Within GGA-PBEsol, a Ga substitutional on Cd ($\mathrm{Ga_{Cd}}$) (site 1 of 3) in ordered Cd$_{0.75}$Hg$_{0.25}$Se [P3m1] (1 in 12) is found to have a length of lattice vector a of 4.320 Å, a lattice constant c of 14.05 Å, a ⟨d$_{NN}$⟩ (dopant site, 4-fold coordination) of 2.496 Å and a relative variation of the volume per atom of -0.223 %. Within HSE06@PBE, a neutral C self-interstitial ($\mathrm{C_{i}}$) in alpha-cristobalite-like carbon dioxide (24-atom cell) is found to have a computed maximum bandgap in the neighbourhood of the Fermi energy of 5.221 eV and a computed E$_{LUMO}$ − E$_{HOMO}$ of 5.221 eV. Within GGA-PBE, Cd2AsBr [P3m1] is found to have an E$_{form}$ of -0.37 eV atom⁻¹. Fe3PtPd4Ni4 [Pm] was studied in SevenNet-0 (machine-learned potential), where its bulk modulus equals 150 GPa. HgInGaSe4 [C2] was studied in GGA-PBE, where its m$_{h}$* (harmonic average over directions) equals 0.263 mₑ. Within HSE06@PBE, ordered In$_{0.5}$AlGa$_{0.5}$O$_{3}$ [R3] is found to have a computed electronic band gap of 4.76 eV. In the lab, SnSe (orthorhombic (GeS-type, Pnma)) shows an electron affinity of 4.03 eV ((100) face, photoemission plus optical absorption). Within r²SCAN, NaCl-type stannous selenide (001) (15.0 Å film) is found to have a CBM depth below vacuum of 3.77 eV. Within PET-OMat-S (machine-learned potential), the (111) surface of Ag3Pd [Pm-3m] (9.4 Å film) is found to have a surface energy σ of 0.85 J m-2. Within PET-MAD-S 1.6+D3(BJ) (machine-learned potential), neutral antisite Se on the S sublattice ($\mathrm{Se_{S}}$) (site 1 of 3) in ordered GaSe$_{0.25}$S$_{0.75}$ [P3m1] (32-atom cell, from the pure elements) is found to have a formation enthalpy of 0.32 eV. Sn$_{3}$ZnO$_{4}$ [Pmm2] was studied in GGA-PBEsol, where its computed electronic band gap equals 0.40 eV. A two-dimensional crystal of 1T-platinum(IV) selenide [P-3m1] (2 layers) was studied in GGA-PBEsol, where its CBM depth below vacuum equals 4.65 eV. Within r²SCAN, Si$_{3}$GeCSn [P1] (remark: doubtful: it includes the strain energy of another functional's geometry) is found to have an E$_{form}$ of 0.23 eV atom⁻¹. Within DFT-LDA, a thin film exposing the (110) face of TiSnS$_{4}$ (about 8 Å thick (on the ordered crystal's own axes)) is found to have an IP of 6.20 eV. In the lab, Y2O3 (Ia-3) shows an electron affinity of 1.84 eV. yttrium sesquioxide (0001) [R-3c] (12.5 Å film) was studied in DFT-LDA, where its CBM depth below vacuum equals 1.29 eV. Sc6MgCdC2 [Fm-3m] was studied in GGA-PBEsol, where its arithmetic mean of the Voigt and Reuss shear moduli equals 47.51 GPa, its modulus of elasticity (Hill average) equals 121.9 GPa, its ω$_{max}$(Γ) of the simulation cell equals 472.2 1/cm and its mixing energy relative to Sc$_{3}$CdC and Sc$_{3}$MgC in the Pm-3m structure equals 6.280 meV atom⁻¹. Hf$_{2}$CSn MAX phase [P6$_{3}$/mmc] was studied in r²SCAN, where its electronic density of states near the Fermi level (within about 0.4 eV) equals 0.333 states/eV per atom.